First-principles data

CoMnS2 in R-3m, +2% uniaxial strain along [0001]; TPSS; net magnetic moment: 1.40 μB/atom
alpha′-Ag3In, +0.5% biaxial strain in the (110) plane; revTPSS; volume: 17.8 Å³/atom; vs experiment: unstrained Ag3In (Pm-3m): volume 17.79 Å³/atom (diffraction)
CoIrRu2Si8 in R3m; SevenNet-l3i5 (machine-learned potential); lowest optical phonon at the zone centre (negative if imaginary): 59.46 cm⁻¹
1T-RhTe2 in P-3m1; rVV10; lattice constant a: 3.992 Å; lattice constant c: 5.554 Å; density: 7.758 g/cm³; mean distance to the nearest neighbour: 2.701 Å; vs experiment: a = 3.92, c = 5.41 Å (CdI2 type, high-temperature), density 8.26 g/cm³ (X-ray density)